DyCr4Al8 (I4/mmm) by PBE -> volume 15.5 Å^3/atom
CoPtSi2 (#26), under biaxial strain of +1.5% in the (001) plane by MACE-MPA-0 (machine-learned potential) -> volume 13.7 Å^3/atom
BaSrZrSnO6 (#216), under biaxial strain of +0.8% in the (001) plane by MACE-MPA-0 (machine-learned potential) -> volume 14.8 Å^3/atom
AlHf2VO8 (#82), under biaxial strain of +3.6% in the (001) plane by PBE -> volume 11.0 Å^3/atom
Mg2C (Fm-3m) by PBEsol -> volume 13.3 Å^3/atom
zirconium silicate (ZrSiO4) (#5) by PBE -> volume 23.8 Å^3/atom; vs experiment: ZrSiO4 (I41/amd): volume 10.95 Å³/atom (diffraction)
Au2SrSnO4 (#164) by LDA -> volume 16.4 Å^3/atom
SnO2 (P63mc), +4.5% biaxial strain in the (0001) plane by CHGNet 0.3.0+D3(BJ) (machine-learned potential) -> volume 13.2 Å^3/atom; vs experiment: unstrained SnO2 (P42/mnm): volume 11.92 Å³/atom (diffraction)
2H delafossite copper indium oxide by PBEsol -> volume 13.7 Å^3/atom; vs experiment: CuInO2 (R-3m): volume 13.60 Å³/atom (diffraction)
CoPt2Ni2Si4 (#156), ε_[0001] = +1%, uniaxial by SevenNet-0 (machine-learned potential) -> volume 14.1 Å^3/atom
Sc3TiO6 (#189) by WC -> volume 13.9 Å^3/atom
Cu2TlTe2 (#139) by LAK -> volume 27.3 Å^3/atom
ordered Ge0.3125Si0.6875 (#6) by PET-OMAD-S (machine-learned potential) -> volume 20.8 Å^3/atom
PdNi7Ge7Si (Pm) by PBE -> volume 13.9 Å^3/atom
ZrSn4S8Se2 (#156) by PET-MAD-S 1.6+D3(BJ) (machine-learned potential) -> volume 23.5 Å^3/atom
HfMoPt8 (#2), ε_[001] = -1.2%, uniaxial by vdW-DF -> volume 16.5 Å^3/atom
WMo2 (#69), under biaxial strain of +0.75% in the (001) plane by SevenNet-l3i5 (machine-learned potential) -> volume 16.1 Å^3/atom
Mo2S3Se (P21/m), +1.5% uniaxial strain along [010] by PET-OMat-S+D3(BJ) (machine-learned potential) -> volume 18.2 Å^3/atom
FeIrP (#38) by MACE-MPA-0 (machine-learned potential) -> volume 12.8 Å^3/atom
Na2InCl3 (#164) by WC -> volume 25.0 Å^3/atom
ordered Ge0.4Si0.6O2 (#5) by PBE -> volume 21.9 Å^3/atom
hafnia (HfO2) (#137) by PBEsol -> volume 10.9 Å^3/atom; vs experiment: HfO2 (P21/c): volume 11.53 Å³/atom (diffraction)
LiNbSe3 (#12) by PBEsol -> volume 21.1 Å^3/atom
SnGeSi4O12 (C2), +2% biaxial strain in the (001) plane by rigid-ion Morse (force field) -> volume 14.8 Å^3/atom
In3P2Sb (#119), at 3 GPa by SevenNet-l3i5 (machine-learned potential) -> volume 28.1 Å^3/atom
Cd2Hg2SeSTe2 (Pmm2), -2.25% biaxial strain in the (010) plane by PBE+D4 -> volume 30.5 Å^3/atom
Hf2ZrSSe5 (#156), under biaxial strain of +1% in the (0001) plane by PBE+D3(BJ) -> volume 24.2 Å^3/atom
Si2CGe (#156) by rev-vdW-DF2 -> volume 14.8 Å^3/atom
rock-salt AgCl (Fm-3m) by PET-OMat-S+D3(BJ) (machine-learned potential) -> volume 20.8 Å^3/atom; vs experiment: volume 21.33 Å³/atom (diffraction)
Mg3S2Se (#187) by PET-MAD-S 1.6 (machine-learned potential) -> volume 18.9 Å^3/atom
CuInPI (#24), under biaxial strain of -1.5% in the (100) plane by PBEsol -> volume 26.0 Å^3/atom
Ag3ScF2Cl4 (#139) by PBE -> volume 29.0 Å^3/atom